Calculated properties

Formula	Symmetry	Case	Method	Theoretical direct band gap [eV]	experiment
Sc2In3AlN6	C2/m	-	HSE06	3.191	-
(11$\bar{2}$0) ordered In$_{0.75}$Al$_{0.25}$P surface	P3m1	6.1 Å film	HSE06@PBE	1.893	In0.75Al0.25P (alloy, P63mc): band gap 2.05 eV (nanostructure, 300 K, cathodoluminescence)